Simulation summary

## rhombohedral CScSeY (R3m, #160), (112̄0)-oriented surface, 5.4 Å thick layer
EV93 results
IP: 3.25 eV

## tetragonal Fe₆PtPdNi₂ intermetallic (P4mm, #99), (110)-oriented surface, 3.7 Å thick layer
DFT-PBEsol results
E_vac − E_F: 4.83 eV

## tetragonal Mn₂Rh₉Cu intermetallic (P4/mmm, #123), neutral Cu(Mn) center, relative to the pure elements, supercell of 48 atoms
r2SCAN+rVV10 results
remark: doubtful: it includes the strain energy of another functional's geometry
energy of formation: 1.27 eV

## cubic nickel antimonide (Ni₃Sb) (Pm3̄m, #221), (111)-oriented surface, 6.4 Å thick layer
DFT (LDA) results
remark: doubtful: it includes the strain energy of another functional's geometry
surface energy γ: 1.53 J/m²

## Ru2Ni3PtAl6 (P4/mmm), Ge substituting for Al (site 1 of 3), 8.33% Ge
DFT-r2SCAN results
unit-cell edge length a: 2.996 angstrom
lattice parameter c: 17.14 angstrom
mean distance between the dopant and its 14 nearest neighbours: 2.751 angstrom
change in average atomic volume: 0.491 %

## rhombohedral As₄Ga₇N₃ (R3, #146)
PET-OMAD-S (machine-learned potential) results
volume: 16.9 Å³ per atom

## tetragonal YRhBi₂ intermetallic (P4/nmm, #129), neutral V(Rh) center, 32 atoms/cell
HISS results
N(E) within ~0.4 eV of E_F: 0.478 states/eV per atom

## rhombohedral Au₂AgZn₄ intermetallic (R3̄m, #166), (101̄1)-oriented surface, 11.1 Å thick layer
DFT-PBEsol results
E_vac − E_F: 4.17 eV

## tetragonal yttrium scandium phosphide (Y₄ScP₅) (I4/m, #87), neutral Yᵢ center, 30 atoms/cell
DFT-r2SCAN results
largest host-atom relaxation distance: 2.345 angstrom

## trigonal Pt₂Ga₂Al intermetallic (P3̄m1, #164)
DFT-PBEsol results
N(E) within ~0.2 eV of E_F: 0.204 states/eV per atom
Hill shear modulus: 57.71 GPa
polycrystalline Young's modulus (Hill): 154.3 GPa
elastic modulus C11: 227.6 GPa
elastic modulus C12: 112.2 GPa
elastic modulus C13: 116.5 GPa

## Ca4Al2N, (110) film, about 8 Å thick (on the ordered crystal's own axes), with Mg for the outermost Ca
DFT-PBEsol results
E_vac − E_F: 3.39 eV

## rhombohedral Ca₄In₃ intermetallic (R3̄, #148), (101̄0)-oriented surface, 8.3 Å thick layer
DFT-PBEsol results
surface energy γ: 0.72 J/m²

## cubic TiTaW₂ intermetallic (F4̄3m, #216)
MACE-MPA-0 (machine-learned potential) results
polycrystalline P-wave velocity: 4.650 km/s
transverse acoustic velocity v_T in polycrystalline form: 2.168 km/s
elastic-constant Debye temperature T_D: 284.7 K

## AlB2N3 (Pm)
r2SCAN+D4 results
calculated maximum bandgap in the neighbourhood of the Fermi energy: 3.840 eV
calculated electronic gap between occupied and empty levels: 3.840 eV

## monoclinic TiCu₆Al₆ intermetallic (C2/m, #12), Zn(Al) center (site 2 of 3), sublattice concentration 1/12
DFT-r2SCAN results
unit-cell edge length a: 9.729 angstrom
cell parameter along the b axis: 8.449 angstrom
lattice parameter c: 4.954 angstrom
mean distance between the dopant and its 14 nearest neighbours: 2.791 angstrom
change in average atomic volume: -0.303 %

## hexagonal ThCd₂ intermetallic (P6/mmm, #191)
BEEF-vdW results
remark: doubtful
N(E) within ~0.2 eV of E_F: 0.890 states/eV per atom
average v_F: 4.116 10⁵ m/s

## Y4CSeS2 (P2/m), Br substituting for S (site 2 of 2), 1 in 8
optPBE-vdW results
N(E) within ~0.4 eV of E_F: 0.311 states/eV per atom

## CdHgTe2, (001) film, about 12 Å thick (on the ordered crystal's own axes), with Se for the outermost Te
TASK results
calculated direct gap E_g,dir: 1.292 eV

## rhombohedral As₂CaGa₂O₇ (R32, #155), neutral V(O) center (2-fold site), relative to the pure elements, supercell of 36 atoms
DFT-r2SCAN results
energy of formation: 3.36 eV

## Sc2AsTe (R-3m), Br substituting for Te, 1 in 7
HISS results
N(E) within ~0.4 eV of E_F: 0.362 states/eV per atom

## trigonal HfSeTe (P3m1, #156), As(Se) center (site 1 of 4), sublattice concentration 1/16
r2SCAN+D3(BJ) results
N(E) within ~0.4 eV of E_F: 0.175 states/eV per atom

## CaCuSb (P63/mmc)
MACE-MPA-0 (machine-learned potential) results
volume: 23.6 Å³ per atom
experimental value: volume = 23.29 Å³/atom (diffraction)

## monoclinic C₃Si₂Ti₅ (C2/m, #12)
DFT-PBEsol results
volume: 12.1 Å³ per atom

## trigonal As₂Ge₂Te₅ (P3̄m1, #164), Zr(Te) center (next to 3 As), sublattice concentration 1/20
r2SCAN+rVV10 results
unit-cell edge length a: 4.098 angstrom
lattice parameter c: 16.87 angstrom
mean distance between the dopant and its 3 nearest neighbours: 2.888 angstrom
change in average atomic volume: -0.566 %